Calculated properties

formula	space group	case	theory	remark	result	measured
BaSrO2	P4/mmm	Cs substituting for Ba, 1 in 8	PBE	doubtful	total spin moment per cell 1 Bohr magnetons	-
C1 Mo1 N1 Ta1	P3m1	-	PBE	-	unit-cell parameter a 2.948 Å; c-axis lattice parameter 11.49 Å	-
(111)-oriented cuprite Cu2O surface	-	thickness t = 4.9 Å	LDA	-	EA 4.79 eV	Cu2O (Pn-3m): electron affinity 3.1 eV (approximate value)
(100)-oriented Ga3 Zr1 surface	I4/mmm	thickness t = 7.8 Å	PBEsol	-	WF 4.25 eV	-
(001)-oriented CrB-type BaPb surface	-	thickness t = 7.2 Å	AM05	-	WF 2.14 eV	-
1T-SnSSe	-	-	LDA	-	calculated energy gap 0.59 eV	SnSSe (alloy, P-3m1): band gap 1.59 eV (nanostructure, diffuse reflectance)
Cd1 O3 Zn2	P3m1	In substituting for Zn (site 1 of 2), 1 out of 8	PBEsol	doubtful: it includes the strain energy of another functional's geometry	energy of substitution -0.11 eV	-
CoPd	C2/m	(001) surface, 13.1 Å film	r2SCAN	-	magnetic moment per atom 1.18 Bohr magnetons per atom	-
B1 Co2	I4/mcm	-	PBEsol	-	magnetic moment per atom 0.61 Bohr magnetons per atom	saturation moment per atom 0.5222 μB (single crystal, easy-axis spontaneous magnetization from Arrott-Belov plots)
Au2 Ti1	I4/mmm	Ta substituting for Ti, 11.1% Ta-doped	PBEsol	-	electronic density of states near the Fermi level (within about 0.4 eV) 0.654 states/eV per atom; spin polarization near the Fermi level 19.22 %; total spin moment per cell 2.5 Bohr magnetons; largest atomic spin magnetic moment 0.311 Bohr magnetons	-
(100)-oriented Ge2 Ni1 Pd1 surface	Pmn21	thickness t = 5.3 Å	PBEsol	-	surface energy 1.41 J/m^2	-
(001)-oriented fcc Ti surface	-	thickness t = 10.3 Å	LDA	-	surface energy 1.89 J/m^2	Ti (phase not stated): mean surface energy 1.69 J/m² (solid-vapor, at the melting point)